* Mg3Hf3NiPd5 [Cmm2], at 4 GPa: PET-MAD-S 1.6 (machine-learned potential) volume 17 Å³/atom
* MgCu₂SiS₄ [I-42m, #121], +0.75% biaxial strain in the (001) plane: LDA volume 18 Å³/atom [lab value: unstrained MgCu2SiS4 (Pmn21): volume 18.83 Å³/atom (293 K, diffraction)]
* cubic perovskite BaRuO3 [Pm-3m]: PBEsol lowest optical phonon at the zone centre (negative if imaginary) 141.4 cm⁻¹
* In₂Al₄AsSb₅ [P3m1, #156]: mBEEF (remark: doubtful: the gap is so narrow that the bands may be inverted) electron effective mass 0.08 m_e
* ordered Hf₀.₅Zr₀.₅Cu [P4mm, #99]: rev-vdW-DF2 formation energy -0.2 eV/atom
* Zr₄Al₇B [P-6m2, #187]: r²SCAN+D3(BJ)-ATM formation energy -0.4 eV/atom
* TiIrPtAu [Pmmm, #47]: PBEsol (remark: without LO-TO splitting) highest zone-center phonon 207 cm-1
* SiS₂ [P3₂21, #154]: PBEsol (remark: without LO-TO splitting) highest zone-center phonon 534 cm-1 [lab value: SiS2 (bulk chain structure of edge-sharing tetrahedra, Ibam): highest zone-centre phonon 630 cm⁻¹ (Raman)]